DFT results

compound  space group  case  theory  remark  result  lab value
TaVN2  P-6m2  P-6m2 order with 33% unlike pairs  DFT-PBEsol  -  density of states N(E) averaged over approximately EF ± 0.4 eV 0.554 states/eV per atom; energy difference ΔE with respect to the P3m1 ordered configuration 15.05 meV per atom  -
Co8 Ge1 Si3  Pm  -  DFT-r2SCAN  -  density of states N(E) averaged over approximately EF ± 0.4 eV 0.630 states/eV per atom; electron spin polarization in an energy window around EF -35.52 %; maximum atom-resolved spin moment 1.114 Bohr magnetons  -
C3 Hf2 N3 Zr4  Cm  -  rVV10  -  density of states N(E) averaged over approximately EF ± 0.4 eV 0.258 states/eV per atom  -
Cr1 N2 Ta1  P-6  -  DFT-PBE  -  density of states N(E) averaged over approximately EF ± 0.4 eV 0.498 states/eV per atom; electron spin polarization in an energy window around EF 62.91 %; maximum atom-resolved spin moment 1.506 Bohr magnetons  -
Ir3 O4  Fd-3m  lattice parameters set to Co3O4 values  DFT-PBE  -  density of states N(E) averaged over approximately EF ± 0.4 eV 0.410 states/eV per atom  -
N8 Nb7 Zr1  C2/m  under biaxial strain of -1% in the (010) plane  DFT-PBE  -  density of states N(E) averaged over approximately EF ± 0.4 eV 0.375 states/eV per atom; ΔE vs. the undeformed cell 3.502 meV per atom; average in-plane stress (σxx + σyy)/2 (tensile > 0) -4.676 GPa  -
GdS  Fm-3m  +1.5% biaxial strain in the (11-20) plane  DFT-PBEsol  -  density of states N(E) averaged over approximately EF ± 0.4 eV 0.915 states/eV per atom; maximum atom-resolved spin moment 6.721 Bohr magnetons; ΔE vs. the undeformed cell 4.967 meV per atom; average in-plane stress (σxx + σyy)/2 (tensile > 0) 2.488 GPa  -
Mo3 Ta1  P4/mmm  -  DFT-PBE  -  density of states N(E) averaged over approximately EF ± 0.4 eV 0.524 states/eV per atom; energy difference ΔE with respect to the Fm-3m ordered configuration -10.78 meV per atom  -
Al1 Cu1 Mo2 Se8  P2  -  rSCAN  -  density of states N(E) averaged over approximately EF ± 0.4 eV 0.573 states/eV per atom  -
Li1 Zn1  P4_2/mmc  -  DFT-PBEsol  -  density of states N(E) averaged over approximately EF ± 0.4 eV 0.306 states/eV per atom; energy difference ΔE with respect to the Fd-3m ordered configuration 40.71 meV per atom  -
Ge1 Ni2 Pt1 Si2  Pmm2  at p = 8 GPa  DFT (LDA)  -  density of states N(E) averaged over approximately EF ± 0.4 eV 0.259 states/eV per atom  -
orthorhombic CuSe  -  -  DFT-PBEsol  -  density of states N(E) averaged over approximately EF ± 0.4 eV 0.352 states/eV per atom  -
Ti8C5  R-3m  -  AM05  -  density of states N(E) averaged over approximately EF ± 0.4 eV 0.501 states/eV per atom  -
Au4 Bi1 In7  Amm2  under biaxial strain of +1.6% in the (100) plane  DFT-PBEsol  -  density of states N(E) averaged over approximately EF ± 0.4 eV 0.363 states/eV per atom  -
Be1 Mn1 V1  Ama2  -  DFT-PBEsol  -  density of states N(E) averaged over approximately EF ± 0.4 eV 0.849 states/eV per atom  -
Fe1 Ni2 O4  Fd-3m  under biaxial strain of +1.6% in the (001) plane  DFT-PBE  doubtful  density of states N(E) averaged over approximately EF ± 0.4 eV 0.818 states/eV per atom; ΔE vs. the undeformed cell 1.295 meV per atom; average in-plane stress (σxx + σyy)/2 (tensile > 0) 1.743 GPa  -
Co6 Ga2 Mn3 Sn1  P-3m1  under uniaxial strain of -2.4% in the [0001] direction  DFT-PBEsol  -  density of states N(E) averaged over approximately EF ± 0.4 eV 0.540 states/eV per atom; maximum atom-resolved spin moment 2.836 Bohr magnetons; ΔE vs. the undeformed cell 7.718 meV per atom; uniaxial stress (+ tensile, − compressive) -9.153 GPa  -
CrMoN2  P-3m1  P-3m1 order with 12% unlike pairs  DFT-PBEsol  -  density of states N(E) averaged over approximately EF ± 0.4 eV 0.592 states/eV per atom  -
Nb3VC3Si  P3m1  -1% uniaxial strain along [1-100]  DFT-r2SCAN  -  density of states N(E) averaged over approximately EF ± 0.4 eV 0.476 states/eV per atom; ΔE vs. the undeformed cell 1.052 meV per atom; uniaxial stress (+ tensile, − compressive) -2.834 GPa  -
C3 Hf1 N3 Ti5  Cm  under biaxial strain of +2.4% in the (100) plane  AM05  -  density of states N(E) averaged over approximately EF ± 0.4 eV 0.323 states/eV per atom  -
C2 Mo3 N4 Nb3  P-3m1  -  r2SCAN+D3(BJ)-ATM  -  density of states N(E) averaged over approximately EF ± 0.4 eV 0.433 states/eV per atom  -
Mo3 Re1 S5 Se3  Pm  -  DFT-PBE  -  density of states N(E) averaged over approximately EF ± 0.4 eV 0.252 states/eV per atom  -
Si1 Ta1 Zr1  Pnma  -  DFT-PBEsol  -  density of states N(E) averaged over approximately EF ± 0.4 eV 0.550 states/eV per atom  -
O8 Ti3 W1  C2/m  under biaxial strain of +1% in the (001) plane  DFT-PBEsol  -  density of states N(E) averaged over approximately EF ± 0.4 eV 0.536 states/eV per atom  -
Cl2 Co2 S5 Sr3  I4/mmm  -  DFT-PBE  doubtful  density of states N(E) averaged over approximately EF ± 0.4 eV 0.567 states/eV per atom  -
Ta3AlC2  P63/mmc  +3.6% biaxial strain in the (0001) plane, other dimensions held  DFT-PBE  -  density of states N(E) averaged over approximately EF ± 0.4 eV 0.299 states/eV per atom  -
Cu1 Ga1 O2  P3m1  under biaxial strain of +0.5% in the (0001) plane  DFT (LDA)  -  density of states N(E) averaged over approximately EF ± 0.4 eV 0.414 states/eV per atom; maximum atom-resolved spin moment 0.000 Bohr magnetons  -
C6 Hf1 Ta5  P-3m1  under uniaxial strain of -2.4% in the [0001] direction  DFT-PBEsol  -  density of states N(E) averaged over approximately EF ± 0.4 eV 0.292 states/eV per atom; ΔE vs. the undeformed cell 10.20 meV per atom; uniaxial stress (+ tensile, − compressive) -11.91 GPa  -
L12 Fe3Ga  -  moments aligned ferromagnetically  DFT-r2SCAN  -  density of states N(E) averaged over approximately EF ± 0.4 eV 0.456 states/eV per atom; electron spin polarization in an energy window around EF -41.80 %; maximum atom-resolved spin moment 2.586 Bohr magnetons  Fe3Ga (Fm-3m): ordered moment 1.7 μB (for Fe)
TiTaNbCo9  P4mm  +0.8% biaxial strain in the (001) plane  DFT-PBE  -  density of states N(E) averaged over approximately EF ± 0.4 eV 1.119 states/eV per atom  -
N3 Nb1 Ti2  Pmmm  -  DFT (LDA)  -  density of states N(E) averaged over approximately EF ± 0.4 eV 0.441 states/eV per atom  -
C2 Ta1 V1  P-6  at p = 5 GPa  WC  doubtful: the average over energy may be far from the value at the Fermi level itself, and can even change the other way  density of states N(E) averaged over approximately EF ± 0.4 eV 0.467 states/eV per atom  -